ordered Mg0.8Zn0.2O in Immm, P = 2 GPa; PET-OMAD-S (machine-learned potential); mean atomic volume: 9.3 Å³/atom
YLuO3 in R32; PET-OMat-S (machine-learned potential); mean atomic volume: 14.2 Å³/atom
GeS2 in Pnnm; PET-MAD-S 1.6 (machine-learned potential); mean atomic volume: 21.9 Å³/atom [measured: GeS2 (I-42d): volume = 22.88 Å³/atom (diffraction)]
Ca3SiO in Imma; LDA; mean atomic volume: 19.6 Å³/atom [measured: Ca3SiO (Pnma): volume = 20.98 Å³/atom (diffraction)]
Ag2CuSbSe4 in I-4; HSE06; mean atomic volume: 26.1 Å³/atom
MgRhZn in P-62m; PBEsol; mean atomic volume: 15.7 Å³/atom
Te4Sb3AsCl4 in Cm, ε_biax = -2% in the (001) plane; rVV10; mean atomic volume: 30.9 Å³/atom
BaTaO3 in P4/mmm; r²SCAN+D3(BJ)-ATM; mean atomic volume: 13.6 Å³/atom
ZnSe in P3m1; PBEsol; mean atomic volume: 22.4 Å³/atom [measured: ZnSe (F-43m): volume = 22.76 Å³/atom (diffraction)]
PdNi2In in P4/mmm; HSE06 (remark: doubtful: it relaxed to a cell whose proportions differ from the given one's by over 8%); mean atomic volume: 14.7 Å³/atom
Ni2CuAl3 in P-3m1; mBEEF; mean atomic volume: 11.9 Å³/atom
Cu4SnGeS6 in Cm; PET-OMAD-S (machine-learned potential); mean atomic volume: 18.7 Å³/atom
CuGeF6 in P-1; HISS; mean atomic volume: 12.4 Å³/atom
In3AlGaSb5 in Cm; BEEF-vdW; mean atomic volume: 34.5 Å³/atom
Fe4Co5 in I4/mmm; HISS (remark: doubtful: the cell isn't fully relaxed); mean atomic volume: 12.3 Å³/atom
CuAgSn2N2O2 in Pm; PBEsol; mean atomic volume: 16.8 Å³/atom